{"formula": "Li2TaNbO6", "sg": "R3", "case": "-1.6% biaxial strain in the (0001) plane", "xc": "PBEsol0", "calculated min. direct gap [eV]": 5.784}
{"formula": "YLuO3", "sg": "P3m1", "case": "+3.6% biaxial strain in the (0001) plane", "xc": "GW (G0W0@PBE)", "remark": "doubtful: the result may have an error that comes from the set-up or the analysis", "calculated min. direct gap [eV]": 5.050}
{"formula": "Zr3Si3N8", "sg": "C2", "case": "at 12 gigapascals", "xc": "HSE06@PBE", "calculated min. direct gap [eV]": 2.796}
{"formula": "tungstic oxide", "sg": "Cmcm", "case": "uniaxial [100] strain of -1%", "observed": "unstrained WO3 (P21/c): smallest direct gap = 3.5 eV (direct optical gap, photoelectrochemical)", "xc": "HSE06@PBE", "calculated min. direct gap [eV]": 3.154}
{"formula": "CdB2HfO6", "sg": "R-3", "xc": "r2SCAN+rVV10", "calculated min. direct gap [eV]": 5.212}
{"formula": "ordered Mg0.25Zn0.75O", "sg": "P3m1", "case": "(0001) biaxial strain, ε = -1.2%", "observed": "Mg0.25Zn0.75O (alloy, P63mc): band gap = 3.83 eV (film, optical absorption)", "xc": "PBE0+D3(BJ)", "calculated min. direct gap [eV]": 3.536}
{"formula": "ordered InP0.75As0.25", "sg": "Amm2", "case": "uniaxial [001] strain of +1%", "xc": "HSE06@PBE", "calculated min. direct gap [eV]": 1.013}
{"formula": "NaNbN2", "sg": "R-3m", "case": "uniaxial [1-100] strain of +2%", "xc": "PBE", "calculated min. direct gap [eV]": 1.136}
{"formula": "Cu6TaVSe8", "sg": "P-4m2", "case": "(001) biaxial strain, ε = +2%", "xc": "PBEsol", "calculated min. direct gap [eV]": 1.014}
{"formula": "norsethite BaMgC2O6", "sg": "R-3m", "case": "input symmetry: R32, No. 155", "xc": "GW (G0W0@PBE)", "calculated min. direct gap [eV]": 7.093}
{"formula": "Li2H2SbCl", "sg": "Pm", "case": "at 5 gigapascals", "xc": "HSE06", "calculated min. direct gap [eV]": 1.090}
{"formula": "zinc-blende SiGe", "sg": "F-43m", "xc": "r2SCAN", "calculated min. direct gap [eV]": 2.149}
{"formula": "Y2SSe2", "sg": "P-6m2", "case": "+2% biaxial strain parallel to (0001), zero out-of-plane strain", "xc": "GW (G0W0@PBE)", "calculated min. direct gap [eV]": 2.793}
{"formula": "RbBe2BO3F2", "sg": "R32", "case": "in the unit cell of KBe2BO3F2", "observed": "unstrained RbBe2BO3F2 (R32): optical gap = 8.18 eV (UV absorption edge)", "xc": "revPBE+D3(BJ)", "calculated min. direct gap [eV]": 6.629}
{"formula": "marshite (cuprous iodide)", "case": "(111) biaxial strain, ε = -0.75%", "observed": "unstrained CuI (sphalerite, F-43m): band gap = 2.95 eV (298 K, direct)", "xc": "PBE0", "calculated min. direct gap [eV]": 2.917}
{"formula": "ordered Ge0.875Si0.125", "sg": "P3m1", "xc": "HSE03", "calculated min. direct gap [eV]": 0.387}